Q: What does DFT-HSE06 give for Ho2SiO5 (space group P21/c) (remark: 4f levels left out)?
A: The calculated least direct gap is 6.70 eV and the calculated band gap with spin-orbit coupling is 6.50 eV.

Task: estimate the DFT-r2SCAN result for RhSn₄ (space group No. 68) (no spin).
Answer: calculated band gap 0.00 eV

Q: What does DFT-r2SCAN give for Sc₅N₄ (space group No. 166)?
A: The bulk modulus is 154 GPa.

Q: What does DFT-r2SCAN give for TlMgF₃ (space group No. 166)?
A: The energy of formation is -3.05 eV per atom.

Task: estimate the DFT-r2SCAN result for the Hᵢ defect in HfSiTe (space group No. 129).
Answer: binding energy of one added H atom -0.52 eV, volume that one added H atom takes up 5.1 Å³ and change of the cell's net moment with one H atom added 0.00 μB

Task: estimate the DFT-HSE06 result for Sc₂Al₂Si₂C₅ (space group No. 166).
Answer: calculated least direct gap 1.18 eV

Task: estimate the DFT-r2SCAN result for Ag₁₀Si₄O₁₃ (space group No. 2).
Answer: density 6.32 g/cm³, energy above competing phases 23 meV/atom and cohesive energy 4.53 eV/atom

Q: What does r2SCAN with independent particles and HSE06's gap, where absorption reaches 1 per μm give for Sr₂SbAs₃O₁₂ (space group No. 162) (gap: HSE06, wavelength: 589, thickness: 500) (remark: by direct transitions alone, 0.54 eV above the indirect gap)?
A: The photon energy at which absorption reaches 1 per μm is 5.80 eV.

Q: What does DFT-r2SCAN give for the (100) facet of Y₄Pd₃ (space group No. 220) (remark: perhaps lowered by a distortion)?
A: The surface energy is 1.08 J/m².

Task: estimate the DFT-r2SCAN result for the neutral V_N defect in Zr₄CN₃ (space group No. 166).
Answer: change of the net moment by a vacancy 0.00 μB

Task: estimate the DFT-r2SCAN result for the (001) facet of Sc₂Zr₃CoNi₄Sn₅ (space group No. 5).
Answer: surface energy 1.76 J/m²

Q: What does DFT-HSE06 give for Cd₁₄SnSe₁₆ (space group No. 28)?
A: The calculated band gap is 1.53 eV.

Task: estimate the DFT-r2SCAN result for CsLi₁₇Nb₁₈O₃₆ (space group No. 147).
Answer: bulk modulus 132 GPa

Q: What does r2SCAN+rVV10 give for the (0001) facet of VSbI₂ (space group No. 164)?
A: The ionization potential is 4.87 eV.

Task: estimate the DFT-HSE06 result for stannite Cu₂CdGeS₄.
Answer: calculated band gap 1.60 eV
In experiments on Cu2CdGeS4 (orthorhombic wurtzite-like, Pmn21), the band gap is 2.05 eV (quoted from earlier experiment).

Task: estimate the DFT (LDA) result for K₄Nb₉O₁₆ (space group No. 42).
Answer: shear modulus 75 GPa and Young's modulus 193 GPa

Q: What does G0W0@r2SCAN, with the vacuum from r2SCAN give for the (201) facet of Mg₂ScO₂(BO₃) (space group No. 55)?
A: The ionisation energy by G0W0 at the most stable face is 7.94 eV and the electron affinity by G0W0 at the most stable face is -0.17 eV.

Task: estimate the DFT-r2SCAN result for Ti₄PbC₃ (space group No. 166).
Answer: bulk modulus 175 GPa

Task: estimate the DFT-r2SCAN result for spinel CdAl₂O₄.
Answer: density 5.21 g/cm³, energy above competing phases 28 meV/atom and cohesive energy 5.50 eV/atom

Q: What does DFT-r2SCAN give for the (021) surface of Cs4Zn3F10 (space group Cmce)?
A: The surface energy is 0.38 J/m².

Q: What does DFT-HSE06 give for GaTaW₈Se₃S₁₅ (space group No. 156)?
A: The calculated band gap is 1.89 eV.

Q: What does DFT-HSE06 give for LuAc₂AlO₆ (space group No. 148)?
A: The calculated band gap is 6.03 eV.

Q: What does GW (G0W0@HSE06) give for full-Heusler Fe₂TiSi (start: HSE06)?
A: The calculated band gap is 1.20 eV.
Measurements on Fe2TiSi (full Heusler L2_1, Fm-3m) find a band gap of 0.4 eV (film, 300 K, optical absorption).

Task: estimate the the RPA on parting layers (on PBEsol's orbitals, with r2SCAN+rVV10's spacing and relaxation) result for WRe3ON7H4 (space group Pm).
Answer: exfoliation energy by the RPA 54.2 meV/Å²